How well do first-principles methods describe Li2Ge4O9 (Pca21)?

Volume
- calculated, SevenNet-0 (machine-learned potential): 11.92 Å³/atom
- calculated, r2SCAN meta-GGA: 11.44 Å³/atom
- calculated, DFT (PBEsol): 11.49 Å³/atom
- calculated, HSE06 hybrid DFT: 11.53 Å³/atom
- calculated, HISS: 11.37 Å³/atom
- lab: 11.36 Å³/atom (90 K, diffraction)